Si2SO3 in No. 5, C2-type order, 38% pairs of dissimilar atoms by SevenNet-l3i5 (machine-learned potential) -> E_form -2.20 eV/atom
C3H5AuClN in No. 11 by optB88-vdW (remark: doubtful: it includes the strain energy of another functional's geometry) -> E_form -0.14 eV/atom
SnHfBr6 in No. 12 by HSE06+D3 (remark: doubtful: two programs disagree under rev-vdW-DF2) -> volume 34.3 Å³ per atom
CoAg5 in No. 65 by PBEsol (remark: not the ground state) -> lowest zone-center optical phonon frequency (negative if imaginary) 102.5 cm⁻¹
Hf2Au4Cd3 in No. 164 by WC -> density of states within about 0.2 eV of the Fermi energy 0.419 states/eV per atom
Ca5Au2 in No. 15 by r2SCAN -> minimum distance from Au to its nearest neighbors 2.976 Å, d_max from Au to its first coordination shell 3.636 Å
Cs2KHS2O8 in C2/m, on the lattice of Cs2KHSe2O8 by PBEsol -> calculated minimum direct band gap 5.197 eV
COS in No. 160, at 2 GPa by QSGW -> calculated minimum direct band gap 8.958 eV
Mo4Cu3 in No. 69 by PET-OMAD-S (machine-learned potential) -> volume 13.7 Å³ per atom
In3Te4 in No. 166, ε = +3% along [0001], all other strain components zero by r²SCAN+D3(BJ) -> average distance from each atom to its closest neighbor 2.938 Å, minimum distance from In to its nearest neighbors 2.868 Å, d_max from In to its first coordination shell 3.225 Å
Co3RhAl4 in Im-3m by PBEsol -> ρ_calc 6.822 g/cm^3, average distance from each atom to its closest neighbor 2.484 Å, unit cell dimension a 5.736 Å, mean bond length between the Rh site and its 8 nearest neighbours 2.484 Å
HfRu2Cu in P4/mmm by r2SCAN -> calculated band gap 0.00 eV
C4H12P10S8 in No. 2, at 2 GPa by r²SCAN+D3(BJ) (remark: without LO-TO splitting) -> top zone-centre optical mode 2743 cm⁻¹
LaPtPb2Si in No. 107 by r²SCAN+SOC -> volume 24.6 Å³ per atom
Rb2SI4 in No. 139 by PBEsol -> calculated minimum direct band gap 1.536 eV
WGeSi2O8 in P3 by r2SCAN -> volume 17.9 Å³ per atom
CdZn5S6 in No. 146 by mBJ -> m_e* 0.27 m_e
Nb2AgTe4 in No. 156 by vdW-DF3-opt2 -> E_form -0.31 eV/atom
Cs2NiBrCl5 in I4mm, +1.2% biaxial strain in the (001) plane by HSE06 -> out-of-plane strain ε_⊥ for the (001) orientation -0.940 %
V2MoS8 in No. 35 by r²SCAN+D3(BJ) -> unit cell dimension a 4.371 Å, unit-cell parameter b 22.29 Å, lattice constant c 5.812 Å, ρ_calc 2.664 g/cm^3, average distance from each atom to its closest neighbor 2.145 Å, minimum distance from S to its nearest neighbors 2.006 Å
C22H12Se4 in No. 2, in the C22H12S4 lattice by DD-RSH-CAM -> calculated minimum direct band gap 2.938 eV
Fe2Ni3Pd4 in No. 12 by EAM (force field) -> lowest zone-center optical phonon frequency (negative if imaginary) 78.84 cm⁻¹
triclinic Ag2Mo2O7 by r2SCAN -> volume 13.5 Å³ per atom; vs experimental value: volume = 13.37 Å³/atom (diffraction)
CaMn2Sb2 in No. 164, +1% biaxial strain parallel to (0001) by LDA (remark: not the ground state) -> density of states within about 0.2 eV of the Fermi energy 1.298 states/eV per atom, spin polarization near the Fermi level -52.34 %, maximum spin magnetic moment on a single atom 3.694 μB; vs experimental value: unstrained CaMn2Sb2 (P-3m1): ordered moment = 3.4 μB (for Mn, neutron diffraction)